DFT results

* AgC4N3 (No. 46), boron incorporated on the nitrogen sublattice (site 2 of 2), 16.7% B doping: evGW0@r2SCAN (remark: doubtful) computed max. energy gap near EF 3.155 eV
* geikielite (MgTiO3) (R-3), Ru substituting for Ti, 1 in 14: r2SCAN0 (remark: doubtful) computed max. energy gap near EF 3.370 eV [experiment: undoped MgTiO3 (R-3): band gap 3.7 eV (298 K)]
* rock-salt SnTe (Fm-3m), Mo substituting for Sn, 1 in 16: LC-ωPBE (remark: doubtful) computed max. energy gap near EF 2.783 eV, computed E_LUMO − E_HOMO 2.783 eV [experiment: undoped SnTe (Fm-3m): band gap 0.2 eV]
* Ga4In4Se7Te (No. 6), neutral indium-site vacancy (site 3 of 4), 32-atom simulation cell: rev-vdW-DF2 computed max. energy gap near EF 0.581 eV, computed E_LUMO − E_HOMO 0.000 eV
* Sn3TeSe8, phosphorus incorporated on the selenium sublattice (next to 3 Sn) in a sheet, 1-in-24 replacement: DFT (r2SCAN) computed max. energy gap near EF 0.635 eV, computed E_LUMO − E_HOMO 0.000 eV
* SnAg2SrS3Se (No. 1), neutral sulfur self-interstitial, 32-atom simulation cell: r2SCAN+D3(BJ)-ATM computed max. energy gap near EF 0.712 eV, computed E_LUMO − E_HOMO 0.712 eV
* VHfO4 (No. 12), nitrogen incorporated on the oxygen sublattice (site 1 of 4), 1-in-24 replacement: HSE12 (remark: doubtful) computed max. energy gap near EF 3.803 eV
* In3Ga2P2Sb3 (C2), Sn substituting for In (site 1 of 2), 1 in 9: hybrid DFT (HSE06) computed max. energy gap near EF 0.552 eV, computed E_LUMO − E_HOMO 0.000 eV